First-principles data

Crystal, Space group, System, Method, Remark, Result, lab value
ordered Hg0.5Zn0.5Se, "P3m1, trigonal", -, GGA-PBEsol, -, B0 56 GPa, -
CHfNTi, "P3m1, trigonal", -, GGA-PBEsol, -, formation energy per atom -0.87 eV atom⁻¹, -
CuO, "P42/mmc, tetragonal", -, GGA-PBEsol, -, volume 10.7 Å3/atom, CuO (C2/c): volume = 10.13 Å³/atom (diffraction)
LiTlGe, P63mc, -, PET-MAD-S 1.6 (machine-learned potential), -, formation energy per atom -0.07 eV atom⁻¹, -
N4Nb2TaTi, "P3m1, trigonal", -, PET-MAD-S 1.6 (machine-learned potential), -, B0 256 GPa, -
6H-ZnS, P63mc, -1.5% biaxial strain in the (0001) plane, PET-OMat-S (machine-learned potential), -, volume 19.8 Å3/atom, "unstrained ZnS (10-layer polytype, P63mc): volume = 19.76 Å³/atom (diffraction)"
wurtzite MgO, -, -, MACE-MPA-0 (machine-learned potential), -, volume 12.1 Å3/atom, MgO (Fm-3m): volume = 9.44 Å³/atom (diffraction)
CHfNNb, "P3m1, trigonal", in the TaNbCN lattice, GGA-PBEsol, -, average DOS within approximately ±0.2 eV of the Fermi level 0.641 states/eV per atom; average vF 3.875 10⁵ m/s, -
Al9GdNi3, "R32, rhombohedral", -, PBE+U, -, lattice constant a 7.299 Å; lattice constant c 27.51 Å, "a = 7.301, c = 27.478 Å (diffraction)"
AsErLaP, "R3m, rhombohedral", +1.5% axial strain in the [0001] direction, r²SCAN, -, average vF 0.844 10⁵ m/s; largest atomic spin magnetic moment 2.793 μ_B, -
PtS4V, "P2/m, monoclinic", -, r²SCAN, doubtful: it includes the strain energy of another functional's geometry, formation energy per atom -0.64 eV atom⁻¹, -
AlAsBN, "P3m1, trigonal", -, rev-vdW-DF2, -, formation energy per atom -0.33 eV atom⁻¹, -